{"compound": "Ba2LaSbO6", "space_group": "R-3", "system": "-1% equibiaxial strain in (0001)", "method": "PET-OMat-S (machine-learned potential)", "volume [Å³ per atom]": 16}
{"compound": "willemite-II Si3N4", "experimental value": "Si3N4 (P63/m): volume 10.40 Å³/atom (295 K, diffraction)", "method": "PET-OMat-S (machine-learned potential)", "volume [Å³ per atom]": 10}